Computed values

SnHg2S4 [I-4] by r²SCAN+rVV10 → formation energy per atom -0.31 eV/atom
Cs2Ba4CuZn4Ge4Si25 [I-4] by DFT (r2SCAN) → ρ_calc 4.08 g/cm^3, atomisation energy per atom 3.99 eV/atom, Fermi-level density of states 0.268 per eV per atom
TiYLaO5 [P21/m] by DFT (r2SCAN) → magnetic moment per atom 0.00 Bohr magnetons per atom
Sc2Sr2O5 [C2/m], interstitial hydrogen atom (H_{i}) by r²SCAN, against HSE06's band edges → EC − ED 1.83 eV, deepest defect level measured from the nearest band edge 1.83 eV, acceptor level above the VBM 3.43 eV, E_f(H_i⁺) at the VBM referenced to H2(g) -2.01 eV
NiSrO2 [Cmcm] by DFT (r2SCAN) → volume 13.8 Å³ per atom [experiment: volume = 14.34 Å³/atom (diffraction)]
Al5GaZn3Se10S2 [C2] by hybrid DFT (HSE06) → calculated Eg^dir 2.84 eV, calculated energy gap including spin-orbit interaction 2.77 eV
Cd3HgTe2Se2(010) surface [Pmn21] by r²SCAN+rVV10 → surface energy γ 0.30 J/m²
PtCdO3 [R-3] by DFT (r2SCAN) → magnetic moment per atom 0.00 Bohr magnetons per atom
orthorhombic strontium cerate by DFT-PBEsol → formation energy per atom -3.22 eV/atom [experiment: formation enthalpy = -3.497 eV/atom (298.15 K, solution calorimetry in HCl + KI)]
SnYF7(10-1) surface [P21], against: CdTe by band alignment (HSE06, as a correction to r²SCAN+rVV10) (remark: the crystal distorts in a learned potential) → HSE06 conduction band offset relative to CdTe for the most stable surface -0.32 eV, HSE06 hole injection barrier from CdTe at the lowest-energy surface 5.98 eV, minimum band offset relative to CdTe (HSE06) -0.32 eV
CaNi6InN2 [Fm-3m], (110) surface, no spin by DFT (r2SCAN) → surface energy γ 1.16 J/m²
Rh5CuIn4Ga2 [Pmmn] by r²SCAN+rVV10 → formation energy per atom -0.45 eV/atom
ZrAl3-type Pd3Tl [I4/mmm], (116) surface by DFT (r2SCAN) → surface energy γ 1.27 J/m²
Al2Nb6O11 [P-3m1] by HSEsol → magnetic moment per atom 0.00 Bohr magnetons per atom
Ga3AlO6 [R3], interstitial F by the study of a defect (r²SCAN, against HSE06's band edges) → E_form (mid-gap Fermi level, growth conditions favoring the defect) 4.49 eV, formation energy of interstitial F at mid-gap, referenced to elemental F 1.54 eV
KVN2 [I-42d] by r²SCAN+rVV10 → formation energy per atom -0.99 eV/atom